Simulation summary

compound, space group, system, method, remark, ionization potential [eV], experiment
silicon carbide (SiC), P-6m2, "(11-20)-oriented surface, 9.3 Å thick film", GGA-PBEsol, -, 5.05, SiC (phase not stated): ionisation energy = 6.46 eV (p-type; sum of electron affinity and band gap)
wurtzite indium antimonide, -, "(10-10)-oriented surface, 8.0 Å thick film", GGA-PBEsol, -, 4.60, InSb (F-43m): ionisation energy = 4.77 eV (photothreshold)
tetragonal lead(II) oxide, -, "2D sheet, 2L", r2SCAN+rVV10, -, 4.48, -
rutile TiO2, P42/mnm, "(110) surface, 13.0 Å film", GGA-PBEsol, -, 7.43, ionisation energy = 8.2 eV ((110) face)
aluminum niobate (AlNbO₄), Pbcn, "(010)-oriented surface, 16.9 Å thick film", HSE06@PBE, -, 7.98, -
ordered Hf₀.₅Ti₀.₅Se₂, Pc, "(010)-oriented surface, 6.5 Å thick film", GGA-PBEsol, -, 6.04, -
GaB₂N₃, Imm2, "(100)-oriented surface, 5.4 Å thick film", HSE06@PBE, -, 6.73, -
W₂MoS₆, Cm, "2D sheet, 1-layer-thick film", vdW-DF-cx, -, 5.97, -
CsGaS₂-mC16, -, "(001)-oriented surface, 11.0 Å thick film", PBEsol+D3, -, 4.98, -
LaAgF₄, R-3m, "(11-20)-oriented surface, 6.2 Å thick film", GGA-PBEsol, -, 5.55, -
ordered GeS₀.₂Te₀.₈, Cm, "(010)-oriented surface, 4.1 Å thick film", GGA-PBEsol, -, 4.47, -
TiWO5, Pmn21, "(100) surface, 3.8 Å film", r²SCAN, -, 7.21, -
HAlO2, -, sheet, WC, -, 5.94, -
ordered MgSn₀.₅Si₀.₅N₂, I-4, "(100)-oriented surface, 4.7 Å thick film", GGA-PBE, -, 4.39, -
wurtzite CdTe, P63mc, "(11-20) surface, 6.9 Å film", HSE06@PBE, -, 5.89, CdTe (F-43m): ionisation energy = 5.7 eV
wurtzite CuCl, P63mc, "(10-10) surface, 6.6 Å film", GGA-PBE, -, 5.19, -
aluminum nitride (AlN), -, "(0001) thin film, ~15 Å thick, outermost Al replaced by Sc", GGA-PBEsol, -, 3.65, -
Li₂ClF, P4/mmm, "(110)-oriented surface, 11.9 Å thick film", GGA-PBE, "doubtful: the cells may differ in a second way, such as a distortion that only some of them made, so their differences needn't come from the stated change", 7.47, -
CsO₃Cl, Pmn2₁, "(100)-oriented surface, 9.8 Å thick film", HSE06@PBE, -, 7.33, -
AgLiCl₂, R-3m, "(10-10)-oriented surface, 8.6 Å thick film", HSE03, -, 6.71, -
GaAl₂As₃, Imm2, "(010)-oriented surface, 6.0 Å thick film", r²SCAN, -, 5.41, -
GeSnO4, Cmmm, "(010) surface, 13.3 Å film", GGA-PBE, -, 7.43, -
H₂CdO₂, -, 2D sheet, LDA, -, 4.37, -
ordered Sn₀.₅Si₀.₅O₂, Pmn2₁, "(100)-oriented surface, 6.0 Å thick film", PBE+D3(BJ), "doubtful: the cells may differ in a second way, such as a distortion that only some of them made, so their differences needn't come from the stated change", 7.49, -
AlBN2, -, "(11-20) film, about 7 Å thick, with P for the outermost N", PBE+D3(BJ), -, 5.32, -
AlBAs2, R3m, "(11-20) surface, 9.3 Å film", HSE06, -, 5.36, -
CuPt-type In₀.₅Al₀.₅P, -, "(11-20)-oriented surface, 6.1 Å thick film", GGA-PBE, -, 5.45, -
GeSb₂STe₃, R3m, "2D sheet, 2L", LDA, doubtful, 4.27, -
wurtzite indium phosphide, -, "(11-20)-oriented surface, 10.4 Å thick film", r²SCAN, -, 5.53, InP (F-43m): ionisation energy = 5.7 eV (photoemission threshold)
ordered AlTe₀.₅Se₀.₂₅S₀.₂₅, -, 2D sheet, GGA-PBEsol, doubtful, 5.02, -
β-InGaO₃, -, "(100)-oriented surface, 12.9 Å thick film", GGA-PBE, -, 6.67, -
Mo₂WS₃Te₃, -, 2D sheet, HSE06, doubtful, 6.21, -